{"formula": "MgTiGa2", "sg": "P4/mmm", "case": "Cd on the Mg site, 1 out of 8", "xc": "HSE06", "density of states within about 0.4 eV of the Fermi energy [states/eV per atom]": 0.297}
{"formula": "MgZn4O5", "sg": "Immm", "case": "Al on the Zn site (site 1 of 2), 1 out of 20", "xc": "HSE06", "remark": "doubtful: it includes the strain energy of another functional's geometry", "substitutional energy [eV]": -1.97}
{"formula": "Co2GaGe2", "sg": "P-3m1", "case": "(0001) surface, 4.7 Å film", "xc": "WC", "remark": "doubtful", "electron work function [eV]": 4.86}
{"formula": "NbMo3S3Se5", "sg": "Cm", "case": "Bi substituting for S (next to 2 Mo and 1 Nb), 1 in 6", "xc": "r2SCAN+D3(BJ)", "remark": "doubtful: the average over energy may be far from the value at the Fermi level itself, and can even change the other way", "density of states within about 0.4 eV of the Fermi energy [states/eV per atom]": 0.255}
{"formula": "Sr3ZrFe2O9", "sg": "P-3m1", "case": "Mn substituting for Fe, 1 in 6", "xc": "r2SCAN", "density of states within about 0.4 eV of the Fermi energy [states/eV per atom]": 0.066, "spin polarization around the Fermi energy [%]": 70.59, "total spin moment m_s of the cell [μB]": 23, "highest spin moment of any atom [μB]": 3.619}
{"formula": "Y8Ge3SbTe4", "sg": "R-3m", "xc": "r2SCAN+SOC", "density of states within about 0.4 eV of the Fermi energy [states/eV per atom]": 0.206}
{"formula": "Cu2GeTe3", "sg": "Cc", "case": "neutral Te vacancy (site 3 of 3), 36-atom cell", "xc": "HISS", "density of states within about 0.4 eV of the Fermi energy [states/eV per atom]": 0.030}
{"formula": "HfPt4Se10", "sg": "P-3m1", "case": "neutral Hf-on-Pt antisite defect (site 1 of 2), 45-atom supercell, referenced to the pure elements", "xc": "HSE06+D3(BJ)", "remark": "doubtful: it includes the strain energy of another functional's geometry", "formation enthalpy [eV]": -2.59}
{"formula": "ZrTiF6", "sg": "R-3m", "case": "Nb on the Zr site, 1 out of 4", "xc": "PBEsol", "a-axis lattice constant [angstrom]": 5.724, "unit-cell parameter c [angstrom]": 14.01, "mean distance between the dopant and its 6 nearest neighbours [angstrom]": 2.038, "atomic volume change ΔΩ/Ω_0 [%]": -1.019}
{"formula": "Pd2AuIn2", "case": "(100) film, about 11 Å thick (on the ordered crystal's own axes), with Sb for the outermost In", "xc": "PBEsol", "calculated bandgap energy [eV]": 0.00}
{"formula": "NbCo4Al5", "sg": "P4/mmm", "case": "(1 1 0) surface plane, 8.0 Å thick film", "xc": "r2SCAN", "surface formation energy [J m⁻²]": 2.33}
{"formula": "2H-CuAlO2", "sg": "P63/mmc", "xc": "PBEsol", "V/N [Å³/atom]": 9.9, "measured": "volume 9.99 Å³/atom (diffraction)"}
{"formula": "eulytine (Bi4Si3O12)", "case": "Zr on the Bi site, 1 out of 8", "xc": "r2SCAN", "total spin moment m_s of the cell [μB]": 1, "highest spin moment of any atom [μB]": 0.365}
{"formula": "Ba2CaF6", "sg": "Immm", "case": "Cs on the Ba site, 1 out of 8", "xc": "PBEsol", "substitutional energy [eV]": 6.74}
{"formula": "Cs2PdTe2", "sg": "Immm", "xc": "rMS-RPBEl", "remark": "doubtful: it includes the strain energy of another functional's geometry", "formation energy per atom [eV/atom]": -0.84}
{"formula": "TiSnS4", "sg": "P21/c", "case": "(0 1 0) surface plane, 9.2 Å thick film", "xc": "r2SCAN", "mean nearest-neighbour distance [angstrom]": 2.334, "height difference between the highest and lowest nuclei in the film [angstrom]": 9.248, "shortest interatomic distance [angstrom]": 2.054}